Simulation summary

r²SCAN+rVV10 predicts that TlPb2Te4 [No. 164] (NSP calculation) has a ΔHf of -0.33 eV atom⁻¹.
r²SCANh predicts that LiCoPO4 [Cmcm] has a theoretical energy band gap of 3.39 eV. Experimentally, LiCoPO4 (Pnma) has an optical gap of 4.6 eV (powder, main absorption edge in diffuse reflectance).
r²SCAN+D4 predicts that LiOH·4H2O [No. 1] has an atomic volume of 6.7 Å^3/atom.
DFT-r2SCAN gives BaAuPb [P-6m2] a ΔHf of -0.72 eV atom⁻¹.
DFT-r2SCAN gives VFeB2 [Pmma] a G-modulus of 204 GPa and a modulus of elasticity in tension of 488 GPa.
r²SCAN+rVV10 gives DyScS3 [No. 155] a ΔHf of -2.28 eV atom⁻¹.
r²SCAN+U predicts that Mn2GeRuO6 [No. 146] has a ΔHf of -1.70 eV atom⁻¹.
DFT-r2SCAN gives RuRh8 [No. 139] a theoretical energy band gap of 0.00 eV.
DD-RSH-CAM with spin-orbit coupling predicts that Ca3Ga2P4 [No. 58] has a theoretical energy band gap of 1.43 eV.
DFT-PBE gives Cs2CeCl6 (dicesium cerium hexachloride) [No. 87] a ΔHf of -2.11 eV atom⁻¹. As measured, Cs2CeCl6 (phase not stated) has a formation enthalpy of -1974.1 kJ/mol, or -2.2733 eV/atom (298 K).
r²SCAN+rVV10 predicts that CaV2O6 (calcium metavanadate) [No. 12] has an atomic volume of 13.5 Å^3/atom.
DFT-PBE gives Cd2P3Cl [No. 15] an atomic volume of 23.2 Å^3/atom. In the lab, Cd2P3Cl (Cc) shows a volume of 22.13 Å³/atom (diffraction).